{"compound": "orthorhombic RuPdGeSi", "space_group": "No. 31", "method": "SevenNet-l3i5 (machine-learned potential)", "bulk elastic modulus [GPa]": 161}
{"compound": "orthorhombic BaSnS3", "space_group": "No. 62", "system": "(001) facet, d_slab = 14.5 Å", "method": "GGA-PBEsol", "conduction band minimum below the vacuum level [eV]": 3.90}
{"compound": "TiIr3O8", "space_group": "R-3", "system": "N substituting for O (next to 3 Ir), 1 in 16", "method": "optB88-vdW", "remark": "doubtful: it includes the strain energy of another functional's geometry", "substitution energy [eV]": 1.60}
{"compound": "Ga3Al4As7", "space_group": "R3", "method": "CAM-B3LYP", "calculated largest energy gap near the Fermi level [eV]": 4.595, "calculated highest occupied to lowest unoccupied eigenvalue gap [eV]": 4.595}
{"compound": "rhombohedral CsAcSSe", "space_group": "No. 160", "system": "(11-20) facet, d_slab = 4.5 Å", "method": "GGA-PBEsol", "ionization potential (IP) [eV]": 4.58}
{"compound": "tetragonal Ti5ZnSb2", "space_group": "No. 140", "system": "(101) facet, d_slab = 6.9 Å", "method": "r2SCAN+SOC", "vacuum work function [eV]": 3.73}
{"compound": "rhombohedral FeCo5Pd", "space_group": "No. 160", "system": "(11-20) facet, d_slab = 3.8 Å", "method": "MACE-MPA-0 (machine-learned potential)", "surface energy per unit area [J m⁻²]": 2.18}
{"compound": "cubic V3Mo5", "space_group": "No. 229", "system": "neutral vacancy on the vanadium sublattice (v_V), 32-site supercell", "method": "r2SCAN+SOC", "DOS near EF (about ±0.4 eV) [states/eV per atom]": 0.732}
{"compound": "ZrTi2VN4", "space_group": "F222", "system": "neutral Ti vacancy (site 1 of 2), 32-atom cell, from the pure elements", "method": "MACE-MPA-0 (machine-learned potential)", "E_f [eV]": 3.51}
{"compound": "triclinic Ba2Pd4SbS7", "space_group": "No. 1", "system": "far configuration", "method": "optB86b-vdW", "remark": "doubtful: it includes the strain energy of another functional's geometry", "pair interaction energy E_int (negative values indicate attraction) [eV]": -1.161}
{"compound": "vacancy-ordered double perovskite cesium hexabromotellurate", "method": "LDA", "calculated largest energy gap near the Fermi level [eV]": 1.918, "calculated highest occupied to lowest unoccupied eigenvalue gap [eV]": 1.918, "expt.": "optical gap = 2.2 eV (optical)"}
{"compound": "Sn3Bi6Sb2As", "space_group": "C2/m", "method": "LDA", "remark": "doubtful: it includes the strain energy of another functional's geometry", "E_f [eV per atom]": 0.05}
{"compound": "orthorhombic GaAl2P2Sb", "space_group": "No. 44", "system": "bismuth dopant on an antimony site (Bi_Sb), substituted fraction x = 1/5", "method": "r2SCAN+SOC", "calculated largest energy gap near the Fermi level [eV]": 0.792, "calculated highest occupied to lowest unoccupied eigenvalue gap [eV]": 0.792}
{"compound": "tetragonal platinum monosulfide", "space_group": "No. 84", "method": "r²SCAN", "atomic volume [Å3/atom]": 17.2, "expt.": "PtS (P42/mmc): volume = 18.36 Å³/atom (diffraction)"}
{"compound": "rhombohedral Sr4IrO6", "space_group": "No. 167", "method": "r²SCAN", "lattice parameter along the a axis [Å]": 9.753, "unit-cell edge length c [Å]": 11.84, "expt.": "a = 9.734, c = 11.892 Å (K4CdCl6 type)"}
{"compound": "monoclinic LaPrAg2O5", "space_group": "No. 8", "method": "SevenNet-0 (machine-learned potential)", "remark": "doubtful: the cell and its end members may not have kept one structure", "mixing energy relative to La2Ag2O5 and Pr2Ag2O5 in the C2/m structure [meV/atom]": 0.323}
{"compound": "rhombohedral NiCdF6", "space_group": "No. 148", "system": "neutral nickel self-interstitial (Ni_i), 32-atom supercell, referenced to the pure elements", "method": "HSE", "remark": "doubtful: it includes the strain energy of another functional's geometry", "E_f [eV]": -4.98}
{"compound": "alpha-tin(II) fluoride", "system": "neutral interstitial hydrogen (H_i), 48-site supercell", "method": "OFR2", "total spin magnetic moment of the cell [Bohr magnetons]": 0.990, "maximum local spin moment [Bohr magnetons]": 0.224}
{"compound": "tetragonal Mg2AgGaSe4", "space_group": "No. 121", "system": "(100) facet, d_slab = 6.0 Å", "method": "HSE", "calculated band gap Eg [eV]": 2.23}
{"compound": "ZrTi5NbN7", "space_group": "Cm", "system": "O substituting for N (site 1 of 7), 1 in 21", "method": "r²SCAN", "lattice parameter along the a axis [Å]": 10.13, "cell length b [Å]": 3.055, "unit-cell edge length c [Å]": 9.161, "⟨d⟩ from the doped site to its 6 NNs [Å]": 2.238, "relative change in mean atomic volume [%]": 0.166}
{"compound": "cubic ordered Mg0.75Cd0.25Se", "space_group": "No. 215", "method": "HSE", "CBM effective mass [mₑ]": 0.19}
{"compound": "ZnIrF6", "space_group": "R-3", "method": "r2SCAN+D3(BJ)-ATM", "maximum local spin moment [Bohr magnetons]": 0.603}
{"compound": "rhombohedral FeGa", "space_group": "No. 166", "method": "GGA-PBEsol", "E_f [eV per atom]": -0.19}
{"compound": "cubic TaMn2Ge", "space_group": "No. 225", "system": "(110) facet, d_slab = 6.2 Å", "method": "HSE", "vacuum work function [eV]": 4.44}
{"compound": "orthorhombic YScSb2", "space_group": "No. 59", "system": "(010) facet, d_slab = 12.0 Å", "method": "GGA-PBEsol", "vacuum work function [eV]": 4.20}
{"compound": "orthorhombic Ba4Zn3Ge", "space_group": "No. 25", "method": "HSEsol", "DOS near EF (about ±0.4 eV) [states/eV per atom]": 0.765}
{"compound": "Co2TeO3Cl2", "system": "selenium dopant on an oxygen site (Se_O) (site 2 of 2) in a sheet, substituted fraction x = 1/12", "method": "HSE", "calculated largest energy gap near the Fermi level [eV]": 2.649, "calculated highest occupied to lowest unoccupied eigenvalue gap [eV]": 2.649, "total spin magnetic moment of the cell [Bohr magnetons]": 24, "maximum local spin moment [Bohr magnetons]": 2.692}
{"compound": "δ-Al3Ni2", "space_group": "P-3m1", "system": "Bi substituting for Al (6-fold site), 1 in 18", "method": "r2SCAN+SOC", "substitution energy [eV]": 2.96}
{"compound": "Fe2Co7Si3", "space_group": "Immm", "method": "GGA-PBEsol", "E_f [eV per atom]": -0.37}
{"compound": "tetragonal Hf4AuS8", "space_group": "No. 119", "system": "neutral gold self-interstitial (Au_i), 26-atom supercell, referenced to the pure elements", "method": "PET-OMat-S (machine-learned potential)", "E_f [eV]": 1.22}
{"compound": "tetragonal YHfPt6", "space_group": "No. 123", "system": "neutral vacancy on the yttrium sublattice (V_Y), 32-atom supercell, referenced to the pure elements", "method": "BEEF-vdW", "remark": "doubtful: it includes the strain energy of another functional's geometry", "E_f [eV]": 4.82}
{"compound": "monoclinic Cs4Bi2O5", "space_group": "No. 8", "method": "optB88-vdW", "calculated band gap Eg [eV]": 2.66}